* Mo3Sb7 in Im-3m: optB88-vdW lattice constant a 9.691 Å [observed: a = 9.569 Å (cubic Ir3Ge7-type, 300 K, powder X-ray diffraction)]
* CdSb in Pbca: PBE lattice constant a 6.606 Å, lattice constant b 8.395 Å, lattice constant c 8.738 Å [observed: a = 6.47 Å (300 K, on the paper's own axes)]